Calculated properties

r2SCAN predicts that wurtzite BAs [P63mc] has a calculated band-gap energy of 1.33 eV. When BAs (cubic (zinc blende), F-43m) is measured, the band gap is 1.82 eV (single crystal, 300 K, UV-visible absorption).
SG4 predicts that ordered Cd0.2Zn0.8Te [P3m1, #156] (+2% biaxial strain in the (0001) plane) has a calculated band-gap energy of 0.83 eV.
HSE06 gives CuBS2 [I-42d] (+1% uniaxial strain along [110], other dimensions held) a calculated band-gap energy of 2.78 eV. Experimentally, CuBS2 (I-42d) has an optical gap of 3.61 eV (at an unstated temperature, by diffuse reflectance, on a powder).
B1WC predicts that SrCu2O2 [I4_1/amd, #141] (+2% uniaxial strain along [001], other dimensions held) has a calculated band-gap energy of 3.11 eV. Measurements on unstrained SrCu2O2 (I41/amd) find a band gap of 3.3 eV (298 K).
HSE06 predicts that VSnO4 [I4_1md, #109] has a calculated band-gap energy of 2.61 eV.
HSE06 predicts that Hf4ZnGaN2 [P-6m2, #187] has a calculated band-gap energy of 0.00 eV.
HSE06 predicts that La6LuScO2 [Fm-3m, #225] (+1% biaxial strain in the (001) plane) has a calculated band-gap energy of 0.00 eV.
HSE06 gives Ti3CuN2 [P6_3/mmc, #194] a calculated band-gap energy of 0.00 eV.
r2SCAN gives La2Si2Te [R-3m, #166] (on the lattice of La2Ge2Te) a calculated band-gap energy of 0.00 eV.
HSE06 gives AlB2-type manganese diboride (-0.75% uniaxial strain along [1-100]) a calculated band-gap energy of 0.00 eV. In the lab, unstrained MnB2 (P6/mmm) shows a band gap of 0 eV (a metal, no gap).
HSE06 gives Ba2AgCuAl6 [R-3m, #166] a calculated band-gap energy of 0.00 eV.
DSH gives M-YTaO4 [C2/c] (at 4.5 GPa) a calculated band-gap energy of 6.85 eV. When YTaO4 (C2/c) at ambient pressure is measured, the band gap is 5.0 eV (transmittance).